Computed values

| compound | space group | case | theory | remark | result | measured |
|---|---|---|---|---|---|---|
| MnPoBr₆ | R3̄, No. 148 | - | r²SCAN+U+rVV10 | - | enthalpy of formation -0.74 eV per atom | - |
| Cs2NiSbAs | Ama2 | - | HSE06 | - | computed min. direct gap 1.65 eV | - |
| tungsten(III) chloride | P6₃/mcm, No. 193 | - | r²SCAN+U+rVV10 | - | max. AM spin splitting 0.04 eV; stabilization energy of the best altermagnetic state over the best non-altermagnetic state 0.7 meV per magnetic atom | - |
| SrCaCdP₂ | P3m1, No. 156 | - | r²SCANh | - | cell volume per atom 26.0 Å3/atom | - |
| CsAuBiAs | Cmc21 | - | r²SCAN+rVV10 | - | enthalpy of formation -0.33 eV per atom | - |
| PbHgF4 | P21/m | - | LDA | - | mass density 9.75 g/cc | - |
| Na2TlLuO4 | P2/m | - | r2SCAN | - | enthalpy of formation -2.12 eV per atom | - |
| RbSm₂CuSe₄ | Cmcm, No. 63 | - | r2SCAN | - | mass density 5.77 g/cc; energy relative to the most stable decomposition products -25 meV atom⁻¹ | - |
| Y₂Mn₂O₅ | C2/m, No. 12 | - | r²SCAN+U | - | computed min. direct gap 2.95 eV | - |
| vanadium monoxide | Amm2, No. 38 | - | r²SCAN+U | - | magnetic energy difference ΔE = E_other − EFM (lowest-energy other order) -450 meV per magnetic atom | - |
| (110)-oriented ReAl surface | Pm3̄m, No. 221 | - | r2SCAN | perhaps lowered by a distortion | surface formation energy 1.95 J/m^2 | - |
| Ag₂Fe₃O₂F₇ | Ima2, No. 46 | transition: Néel | r²SCAN+U fit to orders | - | Néel temperature in the mean-field approximation from a fit to the energies of magnetic configurations 985 K; Curie–Weiss temperature ΘCW from exchange parameters fitted to magnetic orderings -997 K; magnon bandwidth from energy mapping 92 meV; spin-wave velocity vsw from exchange constants fitted to different magnetic orders 26.4 km s⁻¹ | - |
| cobalt pyroarsenate | Cm, No. 8 | - | a test of r²SCAN+U's magnetic order (no splitting calculated) | - | HSE06-calculated average altermagnetic (AM) splitting of opposite-spin bands 0.000 eV | - |
| dibarium nitride | R3̄m, No. 166 | - | vdW-DF3-opt2 | - | magnetic moment 0.00 μB per atom | - |
| Ba₂CuO₃ | Immm, No. 71 | - | r2SCAN | - | mass density 6.15 g/cc; energy relative to the most stable decomposition products 43 meV atom⁻¹; atomization energy per atom 4.89 eV per atom | - |
| half-Heusler ZrNiPb | - | - | PBE | - | cell volume per atom 20.3 Å3/atom | - |
| SrTl₃ | Pm3̄m, No. 221 | - | the RPA on formation and cohesion (on PBEsol's orbitals) | - | cohesive energy in the random-phase approximation 2.24 eV per atom; RPA formation energy -0.27 eV per atom | - |
| vacancy-ordered double perovskite cesium hafnium chloride | - | - | PBE | - | magnetic moment 0.00 μB per atom | - |
| Mo₄Ni₃Ga₂ | I4/mmm, No. 139 | - | PBE | - | K0 190 GPa | - |
| LaCu₁₂Be | Fm3̄c, No. 226 | - | r²SCAN+rVV10 | - | magnetic moment 0.00 μB per atom | - |
| Ba2FeCrO8 | I-4 | - | r²SCAN+U | the magnetic order is undecided | site magnetic moment (max.) 1.44 μB; saturation magnetisation μ_0M_s 0.12 T; magnetic energy difference ΔE = E_other − EFM (lowest-energy other order) 0.0 meV per magnetic atom | - |
| Cs₂AgMoCl₆ | Fm3̄m, No. 225 | - | r²SCAN linear response | - | θCW (linear response) -19 K | - |
| Sr₂VWO₆ | I4/m, No. 87 | - | r²SCAN+U | the magnetic order is undecided | site magnetic moment (max.) 1.48 μB | - |
| Mn₃Fe₂F₁₂ | P2/c, No. 13 | - | r²SCAN+U | - | mass density 3.96 g/cc; energy relative to the most stable decomposition products 18 meV atom⁻¹ | - |
| Ti₆HgAlN₂ | Fm3̄m, No. 225 | - | r2SCAN | - | magnetic moment 0.00 μB per atom | - |
| B2 MgAu | - | - | PBE | - | mass density 10.17 g/cc; energy relative to the most stable decomposition products -70 meV atom⁻¹; atomization energy per atom 2.88 eV per atom; DOS at EF 0.28 per eV per atom | - |
| Na₃Mn₄N₄ | P4/mmm, No. 123 | - | r2SCAN | - | magnetic moment 0.00 μB per atom | - |
| LaGdRu₆C₂ | Fm3̄m, No. 225 | - | r2SCAN | - | cell volume per atom 14.6 Å3/atom | - |
| BiV₂O₆ | C2/m, No. 12 | - | r2SCAN | the magnetic order is undecided | magnetic moment 0.00 μB per atom | - |
| rubidium lead fluoride | R3c, No. 161 | - | r²SCAN+rVV10 | - | mass density 5.84 g/cc; atomization energy per atom 4.03 eV per atom | - |
| E-phase TiNiSi | - | - | PBEsol, at 300 K with vibrations | - | mean atomic volume at room temperature from the PBEsol functional with lattice vibrations 12.92 Å3/atom | volume 13.19 Å³/atom (diffraction) |
| KCu₂VS₄ | P4̄2m, No. 111 | - | PBE | - | cell volume per atom 27.0 Å3/atom | - |